ordered RuAsTe0.5Se0.5 (P-1, #2), at p = 4 GPa by PET-MAD-S 1.6 (machine-learned potential) => volume 18.4 Å³ per atom
CdPd2Ba (Pmmn, #59) by DFT-HSE06 => volume 25.9 Å³ per atom
CuNiCo2 (P2_1/m, #11) by DFT-HSE06 (remark: doubtful) => volume 11.9 Å³ per atom
PbNiAg2O4 (P2/m, #10) by CHGNet 0.3.0 (machine-learned potential) (remark: not the ground state) => volume 14.7 Å³ per atom
Ag4CuAl3 (P2/m) by vdW-DF-cx => volume 15.8 Å³ per atom
Zn2CuCaSe4 (I-42m, #121) by DFT-r2SCAN => volume 24.9 Å³ per atom
ordered FePt2Se0.5S1.5 (Cm, #8) by DFT-PBEsol => volume 14.4 Å³ per atom
RhCaO6Br (P312, #149) by CHGNet 0.3.0 (machine-learned potential) => volume 13.2 Å³ per atom
ZrIr2Co (P4/mmm), -1.2% biaxial strain in the (100) plane by DFT-HSE06 => volume 14.2 Å³ per atom
bromoform (CHBr3) (P6_3, #173) by SevenNet-l3i5+D3(BJ) (machine-learned potential) => volume 23.9 Å³ per atom
Bi2BaO6 (C2/c, #15) by DFT-PBEsol (remark: doubtful: it relaxed to a cell whose proportions differ from the given one's by over 8%) => volume 17.3 Å³ per atom
BiLuMg2O6 (R3, #146) by HSEsol => volume 11.7 Å³ per atom
Mo2C (Pbcn, #60), (100) biaxial strain, ε = +1.5% by MACE-MPA-0 (machine-learned potential) => volume 12.6 Å³ per atom
AuAg3Co3Rh (P-4m2, #115) by MACE-MPA-0 (machine-learned potential) => volume 14.9 Å³ per atom
SrAg2GeS2Se2 (P1) by DFT-r2SCAN => volume 24.2 Å³ per atom
Li3AsO4 (P-43n, #218) by DFT-r2SCAN => volume 10.2 Å³ per atom
Sn6AuNi (R-3, #148) by DFT-r2SCAN => volume 24.0 Å³ per atom
tetragonal WCaO4 by PET-MAD-S 1.6 (machine-learned potential) => volume 13.0 Å³ per atom; vs experiment: volume 13.03 Å³/atom (diffraction)
SnAg2BaSe3Te (P1, #1), (001) biaxial strain, ε = -1% by DFT-PBEsol => volume 28.1 Å³ per atom
Ge2HfSe2Te2 (C2/m, #12) by r2SCAN+rVV10 => volume 28.3 Å³ per atom
ZnIr2YLa (Pmmn, #59), at p = 4.5 GPa by PET-OMat-S (machine-learned potential) => volume 20.5 Å³ per atom
Al2B3N5 (I-4m2) by DFT-PBEsol => volume 7.6 Å³ per atom
WZn3N4 (I-42m, #121) by MACE-MPA-0 (machine-learned potential) => volume 12.5 Å³ per atom
Na5H4F (R-3m, #166), (0001) biaxial strain, ε = -0.5% by DFT-HSE06 => volume 13.4 Å³ per atom